Calculated properties

NaGaCr2O8 [C2/m] by r2SCAN => m_e* at 20° from a 2.0 m_0, electron m* (∥ b) 3.6 m_0, electron effective mass at 20° from the normal to the ab plane 3.7 m_0
Ba2YFeO5 [P21/c] by r2SCAN+U => electron effective mass at 14° from the normal to the ab plane 42 m_0
Cs2Sc2ZrTe6 [C2/m] by r2SCAN+rVV10 => electron m* (∥ b) 0.46 m_0, m_e* at 3° from a 0.58 m_0, electron effective mass at 3° from the normal to the ab plane 2.0 m_0
GdPSe2S2 [P-1] by r2SCAN+rVV10 => electron effective mass m_e* (16° off the b-axis) 0.80 m_0, m_e* (24° from a*) 1.0 m_0, effective electron mass at 19° to the c direction 2.9 m_0
K4La3NpSe8 [R-3m] by r2SCAN+rVV10 => electron mass m* in the basal (ab) plane 0.61 m_0, electron effective mass m_e* along the c direction 0.82 m_0
LaFeTeO6 [P-31c] by r2SCAN+U => electron mass m* in the basal (ab) plane 7.5 m_0
CeHCl2 [P63/mmc] by r2SCAN+rVV10 => electron mass m* in the basal (ab) plane 18 m_0
C18H18N4O8S2Zn [P-1] by r2SCAN+rVV10 => electron effective mass along an axis tilted 11 degrees from [1−10] 11 m_0, electron effective mass along an axis tilted 16 degrees from [110] 30 m_0
K2Ti(BO3)2 [R-3m] by r2SCAN => electron mass m* in the basal (ab) plane 1.4 m_0, electron effective mass m_e* along the c direction 3.9 m_0
ZnFeGaO4 [Imma] by r2SCAN+U => electron m* (∥ b) 0.98 m_0, electron effective mass along the a axis 4.9 m_0
K4U3TiN8 [C2] by r2SCAN => electron m* (∥ b) 12 m_0, m_e* at 10° from a 34 m_0
RbK2PdF6 [P21/c] by r2SCAN => electron m* (∥ b) 6.1 m_0, electron effective mass along the a axis 7.1 m_0
SrHf4(PO4)6 [R-3] by r2SCAN => electron mass m* in the basal (ab) plane 9.4 m_0, electron effective mass m_e* along the c direction 9.8 m_0
NaAgZr2F11 [P-1] by r2SCAN => m_e* (17° from a*) 7.2 m_0, electron effective mass m_e* (8° off the b-axis) 25 m_0
BaMn(SO4)2 [C2/m] by r2SCAN+U => electron effective mass along an axis tilted 16 degrees from [101] 0.58 m_0, electron effective mass along an axis tilted 13 degrees from [10−1] 0.61 m_0, electron m* (∥ b) 0.65 m_0
RbBaBr3 [Pnma] by r2SCAN+rVV10 => electron m* (∥ b) 0.57 m_0, electron effective mass along the a axis 0.66 m_0, electron effective mass m_e* along the c direction 0.86 m_0
copper indium selenide [I-42m] by r2SCAN+rVV10 => electron mass m* in the basal (ab) plane 0.26 m_0, electron effective mass m_e* along the c direction 0.29 m_0; vs expt.: CuInSe2 (chalcopyrite, I-42d): electron mass 0.08 m_e (Shubnikov-de Haas effect)
CsRbPbBr4 [I4mm] by r2SCAN+rVV10 => electron mass m* in the basal (ab) plane 0.23 m_0, electron effective mass m_e* along the c direction 6.3 m_0
m-disilver dimolybdate by r2SCAN => electron m* (∥ b) 4.8 m_0, m_e* at 8° from a 6.0 m_0, electron effective mass at 8° from the normal to the ab plane 18 m_0
La2H2ICl3 [P3m1] by r2SCAN+rVV10 => electron mass m* in the basal (ab) plane 3.2 m_0
C14H10CdN12S2 [C2/c] by r2SCAN+rVV10 => electron m* (∥ b) 3.2 m_0, electron effective mass m_e* along the c direction 9.0 m_0
C12H16Br2N4NiO4 [P21/c] by r2SCAN+rVV10 => electron m* (∥ b) 2.2 m_0, electron effective mass along the a axis 3.6 m_0
Nd3NiGaSe7 [P63] by r2SCAN => electron mass m* in the basal (ab) plane 6.0 m_0, electron effective mass m_e* along the c direction 5.0 m_0
LaNdCu2O2S2 [P4mm] by r2SCAN => electron mass m* in the basal (ab) plane 0.44 m_0, electron effective mass m_e* along the c direction 2.7 m_0